Calculated properties

| formula | space group | system | theory | remark | calculated band gap [eV] | measured |
|---|---|---|---|---|---|---|
| La4NiAl3 | Pmm2 | - | r²SCAN | - | 0.00 | - |
| Ba2SrSeO6 | Fm-3m | - | TASK | - | 4.01 | - |
| tetragonal AgCu₈ | #139 | - | r²SCAN | - | 0.00 | - |
| trigonal SnGe₂ | #164 | - | AM05 | - | 0.00 | - |
| tetragonal Cd₂SnSiSb₄ | #82 | - | HSE06 | - | 0.52 | - |
| cuprostibite (Cu₂Sb) | - | - | HSE06 | - | 0.00 | band gap 0 eV (a metal, no gap) |
| trigonal V₃Ge₂Sn | #156 | - | mBEEF | doubtful | 0.00 | - |
| 4H-ZnS | P63mc | -2.4% uniaxial strain along [11-20] | HSE06 | - | 3.36 | unstrained ZnS (4H, P63mc): band gap 3.85 eV |
| orthorhombic In₂Ga₃BAs₆ | #25 | - | r²SCAN | - | 0.34 | - |
| trigonal MnBi₂O₆ | #162 | - | HSE06 | not the ground state; doubtful | 0.50 | - |
| rhombohedral ZrSe₂ | #160 | fixed MoSe₂ cell | vdW-DF2 | - | 0.22 | unstrained ZrSe2 (phase not stated): band gap 1.2 eV (single crystal, 298 K, indirect, E perpendicular to c, optical transmission) |
| Ti3Mo3Ge2Si | P-62m | - | r²SCAN | - | 0.00 | - |
| V4LiCuC2 | P-6m2 | - | HISS | - | 0.00 | - |
| Al3PAs2 | I-4m2 | - | M05-2X | - | 4.01 | - |
| trigonal LaAg₂InO₄ | #164 | - | LDA | - | 0.45 | - |
| rhombohedral Sb₂Se₂Te | #160 | -1% strain applied along the [0001] axis | HSE06+D3(BJ) | - | 0.39 | - |
| trigonal RbKCd₂Sb₂ | #164 | - | optB88-vdW | - | 0.00 | - |
| orthorhombic LaTeCl | #62 | - | evGW0@r2SCAN | - | 2.32 | - |
| Mg2CdZnSeS3 | Cm | - | PBEsol | - | 1.73 | - |
| orthorhombic SrCuO₂ | - | - | optPBE-vdW | doubtful: a missing or small moment may come from starting with too little spin, or none | 0.00 | band gap 1.42 eV (single crystal, 300 K, polarized absorption) |
| Rb2Sc2F4Br3Cl | I4mm | -4.5% biaxial strain in the (001) plane, other dimensions held | LDA | - | 3.47 | - |
| CsHO | Cmc21 | -3% biaxial strain in the (001) plane | evGW0@r2SCAN | - | 6.67 | - |
| orthorhombic GeS | - | -0.8% strain applied along the [001] axis | HSE06 | - | 1.76 | unstrained GeS (orthorhombic, Pnma): band gap 1.65 eV (direct) |
| monoclinic SnO₂ | #12 | - | vdW-DF-cx | - | 1.73 | SnO2 (tetragonal, P42/mnm): band gap 3.6 eV |
| InGaN2 | P-4m2 | at 5 GPa | HSE06 | - | 1.52 | In0.5Ga0.5N (alloy, wurtzite, P63mc): band gap 1.75 eV (film, 295 K, optical absorption) |
| cinnabar-type CdTe | - | - | HSE06 | - | 0.87 | CdTe (F-43m): band gap 1.4 eV (p-type electrode) |
| tetragonal Sc₂NbVSi₂ | #115 | - | HSE03 | - | 0.00 | - |
| orthorhombic LaYAl₂ | #38 | - | LDA | - | 0.00 | - |
| chalcopyrite AgGaSe₂ | #122 | +0.8% strain applied along the [110] axis | DD-r2SCANH | - | 1.55 | unstrained AgGaSe2 (chalcopyrite, I-42d): band gap 1.83 eV (300 K) |
| ε-FeSi-type NiSi | - | +2.4% strain applied along the [111] axis | HSE06 | - | 0.00 | unstrained NiSi (Pnma): band gap 0 eV (metallic, no gap) |
| trigonal TiMoGeC₃ | #156 | under biaxial strain of +0.8% in the (0001) plane | OFR2 | - | 0.00 | - |
| C14 ZrAl₂ | - | - | vdW-DF-cx | - | 0.00 | band gap 0 eV (a metal, no gap) |